Computed values

AuCdKS2 (P2/c), [100] axis strained by +1%, remaining dimensions unchanged
functional: PET-OMat-S+D3(BJ) (machine-learned potential)
strain energy per atom: 0.295 meV per atom
tension-positive uniaxial stress: 0.371 GPa

HgPdS4V2 (P312)
functional: r2SCAN meta-GGA
atomic volume: 17.0 Å³ per atom

Y2Pt2In (Immm)
functional: r2SCAN meta-GGA
ρ: 10.31 g/cm^3
mean NN distance: 2.788 Å
lattice parameter along the a axis: 4.555 Å
cell length b: 5.824 Å
cell length c: 8.291 Å
average distance from the Pt site to its first coordination shell: 2.649 Å

AlMo2Ni3 (P4/mmm)
functional: r2SCAN meta-GGA
compression modulus: 228 GPa

AsBaHfO8P (Cm), +0.8% (100) biaxial strain
functional: HSE06 hybrid DFT
remark: doubtful
hole effective mass (harmonic mean over directions): 3.789 mₑ

Eu2GeSiZn2 (P-6m2)
functional: PET-OMat-S (machine-learned potential)
ΔH_f: -0.55 eV atom⁻¹

Cs2F4Mn (Fmmm)
functional: DFT (PBEsol)
conduction-band effective mass: 0.43 mₑ

Mg3Pt2Sn2 (R-3m)
functional: DFT (PBEsol)
frequency of the lowest Γ-point optical mode (negative values denote imaginary frequencies): 49.24 cm⁻¹

Mg6TiS8 (Fm-3m)
functional: DFT (PBEsol)
hole effective mass (harmonic mean over directions): 0.616 mₑ
median energy of optical excitations: 5.642 eV
polycrystalline shear modulus in the Voigt-Reuss-Hill approximation: 44.15 GPa
isotropic Young's modulus in the Voigt–Reuss–Hill (VRH) scheme: 109.1 GPa
second-order elastic constant C11: 131.7 GPa

Mg3STe2 (Imm2)
functional: r2SCAN meta-GGA
frequency of the lowest Γ-point optical mode (negative values denote imaginary frequencies): 57.19 cm⁻¹

C10H7F2N3O (P-1), at 1 GPa
functional: r2SCAN+rVV10
remark: doubtful
conduction-band effective mass: 8.90 mₑ

Be2CdHgS4 (I-42m)
functional: DFT (PBEsol)
ΔH_f: -0.69 eV atom⁻¹

InPSTe2 (Imm2)
functional: MACE-MPA-0 (machine-learned potential)
frequency of the lowest Γ-point optical mode (negative values denote imaginary frequencies): -231.6 cm⁻¹

Bi2ClGdO4 (P4/mmm), -1% (001) biaxial strain
functional: DFT (PBEsol)
strain component in the direction normal to (001): 0.737 %

Ag3Al4Mg2Pd (P1), ε_[100] = +1.6%, uniaxial
functional: rMS-RPBEl
D(E) averaged from about 0.2 eV below to about 0.2 eV above E_F: 0.283 states/eV per atom

MgB4 (Pnma), +2.4% biaxial strain in the (100) plane
functional: HSE06 hybrid DFT
conduction-band effective mass: 0.43 mₑ

CuGaOTe (P4/nmm), using the CuAlOTe cell parameters
functional: HSE06 hybrid DFT
D(E) averaged from about 0.2 eV below to about 0.2 eV above E_F: 0.248 states/eV per atom

Al5Cu2Ir2Ni (Cm), +3% (010) biaxial strain
functional: r2SCAN meta-GGA
lattice parameter along the a axis: 12.32 Å
cell length b: 4.086 Å
cell length c: 7.086 Å
ρ: 7.855 g/cm^3
mean NN distance: 2.488 Å
shortest Cu–neighbor distance in the first coordination shell: 2.525 Å

chalcopyrite BCuS2, ε_biax = +1.6% in the (100) plane, all other strains zero
functional: HSE06 hybrid DFT
computed direct gap E_g,dir: 2.885 eV
strain energy per atom: 5.469 meV per atom
average in-plane stress (tensile positive): 4.006 GPa
measured: BCuS2 (I-42d): optical gap 3.61 eV (at an unstated temperature, by diffuse reflectance, on a powder)

In2OSr6 (Fm-3m), ε_[111] = +1%, uniaxial
functional: DFT (PBEsol)
atomic volume: 32.8 Å³ per atom

GeSrTe2 (P4/mmm)
functional: r2SCAN meta-GGA
ρ: 5.240 g/cm^3
mean NN distance: 3.200 Å
lattice parameter along the a axis: 4.525 Å
cell length c: 6.430 Å
average nearest-neighbor distance at the 6-coordinate Sr site: 3.205 Å

Ge2Mn (P4/mmm), ferromagnetic (001) sheets with alternating magnetization
functional: TM
remark: doubtful: it includes the strain energy of another functional's geometry
E − E_FM (FM-initialized reference): -4.60 meV per Mn atom

NbPtS8Sn2 (P2/m)
functional: r2SCAN+rVV10
atomic volume: 21.4 Å³ per atom

Al2V3Mo2 (R-3m)
functional: DFT (PBEsol)
compression modulus: 192 GPa